As1 Ga5 Sb4 (I-4) | GGA-PBEsol | average volume per atom: 27.2 Å^3/atom
B3 Re1 (R-3m) | LDA | average volume per atom: 8.8 Å^3/atom
Pb3 S1 Se2 (C2/m), C2/m order | r²SCAN | average volume per atom: 28.5 Å^3/atom
Ba3Ge4 (Immm) | r²SCAN | average volume per atom: 30.6 Å^3/atom [observed: Ba3Ge4 (Cmmm): volume = 31.12 Å³/atom (diffraction)]
Nb2W4C3N3 (P3m1) | PET-OMat-S (machine-learned potential) | average volume per atom: 10.8 Å^3/atom
Nb5W4Co (P4/mmm), -1.5% biaxial strain in the (100) plane | SevenNet-0 (machine-learned potential) (remark: not the ground state) | average volume per atom: 16.5 Å^3/atom
Mg3 O6 W1 (R3) | optB88-vdW | average volume per atom: 10.9 Å^3/atom
C1 Se2 (P4<sub>2</sub>/mnm), at 4.5 GPa | LDA | average volume per atom: 20.9 Å^3/atom
Mn3 Si1 (Pm-3n), at 2 GPa | GGA-PBEsol | average volume per atom: 10.5 Å^3/atom [observed: Mn3 Si1 (Fm-3m) at ambient pressure: volume = 11.71 Å³/atom (diffraction)]
Ir1 Mn1 Zr1 (Imma) | PET-OMat-S (machine-learned potential) | average volume per atom: 15.9 Å^3/atom
Al4 As1 N2 Sb1 (Pmm2), -1% biaxial strain in the (100) plane | PET-OMAD-S (machine-learned potential) (remark: doubtful: it relaxed to a cell whose proportions differ from the given one's by over 8%) | average volume per atom: 16.4 Å^3/atom
S5 Se1 Te1 Zn7 (R3m) | PET-MAD-S 1.6 (machine-learned potential) | average volume per atom: 21.2 Å^3/atom
Ag1 Au2 Cd2 Mg1 Y3 (Amm2), Amm2 order with 67% unlike pairs | r²SCAN | average volume per atom: 22.6 Å^3/atom
Ba1 Hf2 O6 Pb1 (Pmm2) | GGA-PBEsol | average volume per atom: 14.2 Å^3/atom
Fe1 Pt1 (Pm-3m) | MEAM (force field) (remark: not the ground state) | average volume per atom: 13.0 Å^3/atom [observed: Fe1 Pt1 (P4/mmm): volume = 13.80 Å³/atom (diffraction)]
Ag7 Ni1 (Fm-3m) | GGA-PBEsol | average volume per atom: 15.9 Å^3/atom